Simulation summary

According to r2SCAN+U, CaCrMgNaO12Si4 [C2, No. 5] has a field gradient Vzz (Cr) of -2.06 ×10²¹ V/m², a field gradient's asymmetry (Cr) of 0.14, a quadrupole coupling size (Cr) of 7.48 MHz and a highest NQR line (Cr) of 3.75 MHz. At the r2SCAN+rVV10 level, C10H12Br4N2Pb [C2/m] shows a mean electron mass of 6.90 electron masses. According to r2SCAN, double perovskite AlCa2NbO6 has an elastic constant (C46) of 5.3 GPa. At the r2SCAN level, YbCo2 [Fd-3m] shows a plasma frequency of 3.49 eV, a rms Fermi velocity of 2.60 ×10⁵ m/s, a resistivity times mean free path of 14.0 ×10⁻¹⁶ Ω m² and a spin polarisation of current of 49 %. At the r2SCAN level, CaGaSn2 [P4/mmm, No. 123] shows an electrons per atom (filled shells, Ga 4s) of 1.6, a band centre from the Fermi level (filled shells, Ga 4s) of -5.20 eV, an electrons per atom (filled shells, Ga 4p) of 2.0, a band centre from the Fermi level (filled shells, Ga 4p) of -2.95 eV, an electrons per atom (filled shells, Sn 5s) of 1.6 and a band centre from the Fermi level (filled shells, Sn 5s) of -6.96 eV. At the r2SCAN level, F7KYb2 [Cmmm, No. 65] shows an electron mass (along c) of 15 m_e. According to r2SCAN, Al5PbRa5 [P-6m2, No. 187] has a mean interband ε2 from 800 to 2500 nm of 21. According to r2SCAN, Fe4NbSi2 [P4_2/mnm, No. 136] has a colour CIELAB (L*) of 80, a colour CIELAB (a*) of -2, a colour CIELAB (b*) of 3 and a colour CIELAB (C*) of 4. According to r2SCAN, NiPtY2 [P2_1/m, No. 11] has a mean Bader charge (Y) of 1.62 e, a mean Bader charge (Ni) of -1.44 e and a mean Bader charge (Pt) of -1.80 e. According to r2SCAN+U, Cs2MnO12P4 [P2_1/c, No. 14] has an electron mass (at 11° from a) of 0.48 m_e, an electron mass (at 11° from the normal to the ab plane) of 0.51 m_e and an electron mass (along b) of 0.52 m_e. According to r2SCAN+U, Ca3Mn2O6 [I4/mmm] has a mean Bader charge (Ca) of 1.58 e, a mean Bader charge (Mn) of 1.73 e and a mean Bader charge (O) of -1.37 e. According to r2SCAN+rVV10, Ba4HfS6 [R-3c, No. 167] has a field gradient Vzz (Hf) of -1.77 ×10²¹ V/m², a field gradient's asymmetry (Hf) of 0.00, a quadrupole coupling size (Hf) of 145 MHz, a highest NQR line (Hf) of 31.0 MHz, a field gradient Vzz (S) of 1.82 ×10²¹ V/m² and a field gradient's asymmetry (S) of 0.98. At the r2SCAN level, PrCo2B2C [I4/mmm] shows an interband ε2 (0.5 eV) of 18, an interband ε2 (0.75 eV) of 33, an interband ε2 (1 eV) of 30, an interband ε2 (1.25 eV) of 31, an interband ε2 (1.5 eV) of 29 and an interband ε2 (2 eV) of 23. According to r2SCAN, CGa4Mn8N3 [P-3m1, No. 164] has an electrons per atom (filled shells, C 2p) of 3.4, a band centre from the Fermi level (filled shells, C 2p) of -4.70 eV, an electrons per atom (filled shells, N 2p) of 4.3 and a band centre from the Fermi level (filled shells, N 2p) of -5.78 eV. According to r2SCAN, As2BaO8Sn [P-3, No. 147] has an electrons per atom (filled shells, As 4s) of 0.5, a band centre from the valence band top (filled shells, As 4s) of -8.31 eV, an electrons per atom (filled shells, As 4p) of 1.2, a band centre from the valence band top (filled shells, As 4p) of -4.44 eV, an electrons per atom (filled shells, O 2p) of 5.0 and a band centre from the valence band top (filled shells, O 2p) of -2.18 eV. According to r2SCAN, Ru2Sb3Te [Pm, No. 6] has an energy of formation of -0.28 eV per atom. According to r2SCAN+rVV10, CsGeSbTe3 [P2_1/m, No. 11] has a volume of 37.9 Å³ per atom. At the HSE06 level, CeIO2Sr [Cmcm, No. 63] shows a calculated least direct gap of 2.41 eV. At the r2SCAN shifted to the HSE06 gap level, CsAgBiF6 [P1] shows an onset of direct absorption at 1 per μm of 2.90 eV, a calculated onset above band gap of 0.05 eV, an onset of direct absorption at 10 per μm of 3.51 eV, a direct absorption at 589 nm of 0.00 per μm and an efficiency of an ideal solar cell 0.5 μm thick by direct absorption of 2.2 %. At the r2SCAN level, CaZrWO6 [P-31c] shows an energy above hull of 109 meV/atom, a cohesive energy of 6.70 eV/atom, a density of 5.64 g/cm³ and a formation energy with spin-orbit coupling of -3.050 eV/atom. According to r2SCAN+rVV10 shifted to the HSE06 gap, Nb(O2)F5 [Imm2] has an onset of direct absorption at 1 per μm of 4.62 eV, a calculated onset above band gap of 0.33 eV, an onset of direct absorption at 10 per μm of 7.66 eV, a direct absorption at 589 nm of 0.00 per μm and an efficiency of an ideal solar cell 0.5 μm thick by direct absorption of 0.0 %. At the r2SCAN+U level, Na2NiO6Se2 [P-3, No. 147] shows an electron mass (in the ab plane) of 4.0 m_e and an electron mass (along c) of 23 m_e. According to r2SCAN, BaEr2S4 [Pnma, No. 62] has a volume of 25.2 Å³ per atom. As measured, it has a volume of 24.88 Å³/atom (100 K, diffraction). According to r2SCAN, RuPt5 [C2/m] has a plasma frequency of 4.86 eV, a rms Fermi velocity of 3.11 ×10⁵ m/s, a resistivity times mean free path of 7.23 ×10⁻¹⁶ Ω m², a lowest plasma frequency of 3.95 eV, a highest plasma frequency of 6.16 eV and a resistivity times mean free path along best axis of 4.71 ×10⁻¹⁶ Ω m².